DFT results

VRuO3 (R3c) was studied in DFT-PBEsol, where its cell volume per atom equals 9.7 Å³/atom. W2SeTe3 (P3m1) (-1.6% biaxial strain in the (0001) plane) was studied in PBE+D3(BJ), where its cell volume per atom equals 22.5 Å³/atom. Within PET-OMAD-S (machine-learned potential), Hf₂LaKO₆ (Fm3̄m, No. 225) (pressurized to 8 GPa) is found to have a cell volume per atom of 13.2 Å³/atom. Ni₂LaSi (R3̄m, No. 166) was studied in DFT-r2SCAN, where its cell volume per atom equals 17.3 Å³/atom. As measured, Ni2LaSi (R-3m) has a volume of 17.63 Å³/atom (293 K, diffraction). K6SbPTe8 (Amm2) was studied in DFT-PBE, where its cell volume per atom equals 39.8 Å³/atom. TaTiV2O8 (Cm) was studied in MACE-MPA-0 (machine-learned potential), where its cell volume per atom equals 12.8 Å³/atom. CuS (P4₂/mmc, No. 131) (pressurized to 10 GPa) was studied in DFT-PBE, where its cell volume per atom equals 16.4 Å³/atom. Experiment gives CuS (P63/mmc) at ambient pressure a volume of 17.04 Å³/atom (diffraction). ordered Sn₀.₅Ge₀.₅O₂ (P3̄m1, No. 164) (-1% biaxial strain parallel to (0001)) was studied in rVV10, where its cell volume per atom equals 12.4 Å³/atom. Within PET-MAD-S 1.6 (machine-learned potential), zinc blende AlSb is found to have a cell volume per atom of 29.6 Å³/atom. In the lab, it shows a volume of 28.86 Å³/atom (diffraction). ordered Sc₀.₂₅Ga₀.₅Al₀.₂₅N (P4̄2m, No. 111) was studied in DFT-PBEsol, where its cell volume per atom equals 11.8 Å³/atom. Within DFT-PBEsol, Sc₄Te₂Se (R3̄m, No. 166) (-2% biaxial strain parallel to (0001)) is found to have a cell volume per atom of 23.0 Å³/atom. Within SevenNet-l3i5 (machine-learned potential), Pb₂BaAs₂O₈ (P1, No. 1) is found to have a cell volume per atom of 16.3 Å³/atom. Within PW91, AlIn₂N₃ (Cmc2₁, No. 36) (-1.6% biaxial strain parallel to (100)) is found to have a cell volume per atom of 13.7 Å³/atom. Within DFT-PBE, InCuGeS₄ (I4̄, No. 82) (+2.4% biaxial strain parallel to (001)) is found to have a cell volume per atom of 23.6 Å³/atom. Within AM05, Mo₂WZrN₄ (P2/m, No. 10) (pressurized to 1.5 GPa) is found to have a cell volume per atom of 10.3 Å³/atom. ordered BaZr₀.₅Ti₀.₅O₃ (Fm3̄m, No. 225) was studied in DFT-PBEsol, where its cell volume per atom equals 13.6 Å³/atom. HfZr2TiSi4 (Pmm2) was studied in DFT-r2SCAN, where its cell volume per atom equals 17.2 Å³/atom. Within CHGNet 0.3.0 (machine-learned potential), SnZnPb₃S₅ (I4mm, No. 107) (pressurized to 2 GPa) is found to have a cell volume per atom of 23.9 Å³/atom. Within PBE+U, MoVO₅ (P4/n, No. 85) is found to have a cell volume per atom of 15.0 Å³/atom. In experiments on MoVO5 (P4/n), the volume is 13.30 Å³/atom (diffraction). Within EAM (force field), W₃Ta₂ (Fmmm, No. 69) (uniaxially strained by +1% along [100]) is found to have a cell volume per atom of 16.7 Å³/atom. Within DFT-PBE, delta-NbN is found to have a cell volume per atom of 10.7 Å³/atom. Experiment gives it a volume of 10.52 Å³/atom (diffraction). rutile ZnF₂ (P4₂/mnm, No. 136) (uniaxially strained by -3% along [001]) was studied in DFT (LDA), where its cell volume per atom equals 11.1 Å³/atom. Experiment gives unstrained ZnF2 (P42/mnm) a volume of 11.55 Å³/atom (diffraction). TiCs₂Cl₃Br₃ (R3m, No. 160) (pressurized to 4.5 GPa) was studied in DFT-PBE, where its cell volume per atom equals 27.1 Å³/atom. spinel Cr₂ZnS₄ (uniaxially strained by -0.5% along [001]) was studied in PET-OMat-S (machine-learned potential), where its cell volume per atom equals 18.0 Å³/atom. In the lab, unstrained Cr2ZnS4 (Fd-3m) shows a volume of 17.72 Å³/atom (diffraction).